Calculated properties

Within SevenNet-l3i5 (machine-learned potential), F$_{3}$InTl [I4/mmm] (remark: without LO-TO splitting) is found to have a highest optical phonon frequency at Γ of 393 cm⁻¹.
a Ca$_{3}$H$_{2}$Pb(110) slab [Cmcm] (6.9 Å film) was studied in DFT (LDA), where its computed band gap equals 0.00 eV.
Within MS-PBEl, Co substituting for Cr (12-fold site) in LaCrOSe2 [C2/m] (1 in 6) is found to have a density of states within about 0.4 eV of the Fermi energy of 0.077 states/eV per atom, an electron spin polarization in an energy window around E$_{F}$ of 51.07 %, a M$_{tot}$ per cell of 15.22 μ_B and a highest spin magnetic moment among all atomic sites of 2.998 μ_B.
Within DFT-HSE06, the Au$_{\mathrm{Ni}}$ defect in HfNiPt$_{2}$ [P4/mmm] (12.5% Au) is found to have a density of states within about 0.4 eV of the Fermi energy of 0.311 states/eV per atom.
The neutral Vac$_{\mathrm{Ga}}$ defect (next to 5 Au) in Au$_{3}$Ga$_{2}$Y [P$\bar{1}$] (24-atom cell) was studied in DFT-PBEsol, where its mean outward relaxation of the nearest neighbours around the defect equals -0.020 angstrom and its maximum host-atom displacement Δr$_{max}$ equals 0.281 angstrom.
In experiments on undoped Mg2N3P (Cmc21), the band gap is 5.3 eV (powder, N K-edge X-ray emission and absorption spectroscopy). The As$_{\mathrm{P}}$ defect in wurtzite-derived Mg$_{2}$N$_{3}$P (25% As) was studied in AK13, where its computed maximum gap around the Fermi energy equals 4.789 eV and its computed gap between the highest occupied and lowest unoccupied levels equals 4.789 eV.
The Mn$_{\mathrm{Si}}$ defect (site 5 of 8) in ordered Si$_{0.5}$Ge$_{0.3125}$Sn$_{0.1875}$ [P3m1] (1 in 24) was studied in DFT-r2SCAN (remark: doubtful: the moment doesn't fit the electron count, so bands are partly filled on this k-mesh), where its M$_{tot}$ per cell equals 3.5 μ_B and its highest spin magnetic moment among all atomic sites equals 3.740 μ_B.
Within SevenNet-0 (machine-learned potential), the neutral Vac$_{\mathrm{Ni}}$ defect in NiP$_{2}$Si [P$\bar{4}$m2] (32-atom cell, from the pure elements) is found to have a formation enthalpy of 1.18 eV.
Within DFT-r2SCAN, Si substituting for Ga (5-fold site) in Y3Au7Ga4 [P-1] (1 in 8) is found to have a length of lattice vector a of 4.339 angstrom, a b of 8.338 angstrom, a c lattice constant of 8.486 angstrom, a mean dopant-site bond length (CN = 5) of 2.517 angstrom and a ΔV$_{atom}$/V$_{atom}$ of -0.537 %.
CuPd$_{2}$V [P4/mmm] was studied in DFT-PBEsol, where its density of states within about 0.2 eV of the Fermi energy equals 0.879 states/eV per atom, its VRH shear modulus G equals 82.02 GPa, its E$_{VRH}$ equals 216.5 GPa, its elastic stiffness coefficient c$_{11}$ equals 324.1 GPa, its elastic stiffness coefficient c$_{12}$ equals 120.7 GPa and its elastic stiffness coefficient c$_{13}$ equals 161.5 GPa.
The neutral Cu$_{\mathrm{Mn}}$ defect in Cu$_{2}$MnO$_{5}$ [C2/m] (32-atom cell, from the pure elements) was studied in DFT-r2SCAN, where its formation enthalpy equals 6.00 eV.
BGe$_{11}$N$_{16}$ [P1] was studied in PBEsol+D3 (remark: doubtful), where its highest spin magnetic moment among all atomic sites equals 0.130 μ_B.
Within DFT-r2SCAN, Nb substituting for W in WN2 [Fd-3m] (1 in 8) (remark: doubtful) is found to have a substitutional energy of 0.36 eV.
Within DFT-r2SCAN, a Pd$_{2}$ScY(110) slab [P4/mmm] (7.1 Å film) is found to have a computed band gap of 0.00 eV.
Ca2Ag [Pnma] was studied in DFT-r2SCAN, where its length of lattice vector a equals 6.201 angstrom, its b equals 4.394 angstrom, its c lattice constant equals 14.61 angstrom, its crystal density equals 3.138 g cm⁻³, its average nearest-neighbor distance equals 3.010 angstrom and its shortest interatomic contact equals 2.822 angstrom.
The P$_{\mathrm{Sb}}$ defect (site 1 of 3) in AlAs$_{5}$In$_{7}$Sb$_{3}$ [Pm] (1 in 6) was studied in DFT-r2SCAN, where its substitutional energy equals -0.14 eV.
Within revTPSS, Re4FeSi3 [I4/mcm] (remark: doubtful: it includes the strain energy of another functional's geometry) is found to have a formation enthalpy of -0.23 eV per atom.
Within DFT (LDA), a CuInY$_{4}$(010) slab [P2$_{1}$/m] (10.4 Å film) is found to have a density of states within about 0.2 eV of the Fermi energy of 1.297 states/eV per atom.
Within SevenNet-0 (machine-learned potential), Cs$_{2}$F$_{5}$NbORb [I4mm] is found to have a lowest Γ-point phonon frequency excluding acoustic modes (imaginary reported as negative) of 13.02 cm⁻¹.
A 2D sheet of Re₂SSeTe₂ [#2] (3-layer) was studied in optB88-vdW, where its hole eff. mass (directional harmonic avg.) equals 1.155 m_e.
a CoLaSr(100) slab [Cmcm] (5.9 Å film) was studied in DFT-HSE06 (remark: doubtful: a label or description may not fit the structure that was computed), where its magnetic moment per atom equals 0.30 μ_B/atom.
A neutral Al interstitial in TlMnAlF6 [P312] (27-atom cell) was studied in PBEsol+U, where its M$_{tot}$ per cell equals 16 μ_B and its highest spin magnetic moment among all atomic sites equals 5.163 μ_B.
Within PET-OMAD-S (machine-learned potential), Ga$_{2}$IrSc [P2$_{1}$/m] is found to have a B$_{0}$ of 120 GPa.
A (100) film of YMn2GeSi (about 8 Å thick, with Cr for the outermost Mn) was studied in DFT-r2SCAN, where its magnetic moment per atom equals 1.29 μ_B/atom.